| Crystal | Symmetry | System | Theory | Remark | Result | lab value |
|---|---|---|---|---|---|---|
| Ge₂SnTe₄ | No. 12 | - | LDA | - | DOS within ~0.2 eV of EF 0.374 states/eV per atom | - |
| Cd3Al2P4 | C2/c | - | PBEsol | - | incompressibility 45 GPa | - |
| InTe | No. 12 | - | HSE06@PBE | - | computed minimum direct band gap 1.244 eV | InTe (tetragonal TlSe-type, I4/mcm): band gap = 0.4 eV (77 K, scanning tunnelling spectroscopy) |
| Ca₃O₄Zn | No. 38 | - | G0W0+BSE | - | median optical transition energy E_med 7.300 eV | - |
| chalcopyrite AgAlS₂ | No. 122 | at p = 2 GPa | HSE06 | - | unit-cell edge length a 5.690 Å; unit-cell edge length c 10.26 Å; ρ 3.980 g/cm^3; ⟨dNN⟩ 2.319 Å; shortest center-to-vertex distance in the S coordination polyhedron 2.243 Å; longest S–neighbour distance in the first coordination sphere 2.546 Å | AgAlS2 (chalcopyrite, I-42d) at ambient pressure: a = 5.707, c = 10.28 Å (298 K), density = 3.94 g/cm³ |
| HfO₈Ti₃ | No. 71 | +1.6% [100] uniaxial strain, lateral dimensions fixed | r2SCAN+D3(BJ)-ATM | doubtful | electron effective mass 1.11 m₀ | - |
| pyrite-type PdSe₂ | - | - | HSE06+D3(BJ) | - | formation enthalpy -0.31 eV atom⁻¹ | - |
| KAgC2N2 | R-3m | - | PBEsol | - | extinction coefficient at 193 nm 0.487 | - |
| Sn5Ge4Si | Cm | - | HSE06 | doubtful: it includes the strain energy of another functional's geometry | formation enthalpy 0.05 eV atom⁻¹ | - |
| C₆H₆S₆ | No. 14 | uniaxial strain ∥ [010]: +0.8% | HSE06+D3 | - | computed minimum direct band gap 3.544 eV; harmonic mean of the directional hole effective masses 3.930 m₀; strain-induced change in total energy 0.006 meV per atom; axial stress under uniaxial loading (tensile positive) 0.130 GPa | - |
| O₃SZn₄ | No. 121 | uniaxial strain ∥ [110]: -0.8% | PBEsol | - | computed E_gap 0.75 eV | - |
| Mn₂Mo₃Ni₃Pt₂ | No. 123 | keeping the Mn₂Fe₃Pt₂Ni₃ lattice | PET-OMat-S (machine-learned potential) | - | incompressibility 234 GPa | - |
| MnNa₂O₆Te | No. 146 | moments aligned ferromagnetically | HSE06 | - | computed E_gap 3.94 eV | - |
| Cl₂O₂U | No. 166 | - | rVV10 | - | average volume per atom 19.8 Å³/atom | Cl2O2U (Pnma): volume = 20.99 Å³/atom (diffraction) |
| Ag₇Nb | No. 225 | - | r²SCAN | doubtful: a missing or small moment may come from starting with too little spin, or none | DOS within ~0.2 eV of EF 1.136 states/eV per atom | - |
| Mo₄S₁₀Zr | No. 164 | - | rev-vdW-DF2 | - | formation enthalpy -0.89 eV atom⁻¹ | - |